First-principles data

K2Mg(CO3)2 (R-3m, no. 166) by PBEsol -> B0 58 GPa; vs measured: bulk modulus = 57 GPa (single crystal, synchrotron single-crystal XRD in a diamond-anvil cell)
beta-K2SO4-type Tl2SeO4 by optB88-vdW -> B0 29 GPa
NaAl11O17 (P63/mmc, no. 194) by vdW-DF3-opt2 -> B0 156 GPa; vs measured: bulk modulus = 150 GPa (beta alumina, ceramic, nominal composition)
monticellite (CaMgSiO4) by r2SCAN+D4 -> B0 113 GPa; vs measured: bulk modulus = 113 GPa (olivine, single crystal, 300 K, isothermal, K' fixed at 4, natural sample with minor Fe, high-pressure X-ray diffraction)
ReB4 (P63/mmc, no. 194), structure from r2SCAN relaxation by RPA (remark: Reuss's bound; only a stand-in for this quantity) -> B0 315 GPa
Fe4O5 (Cmcm, no. 63) by r2SCAN+U -> B0 189 GPa; vs measured: bulk modulus = 190 GPa (single-crystal and powder X-ray diffraction in neon)
chalcopyrite AgGaS2 by HSE06+D3 -> B0 73 GPa; vs measured: bulk modulus = 66.8 GPa
ulexite (NaCaB5O6(OH)6·5H2O) by MS2 -> B0 35 GPa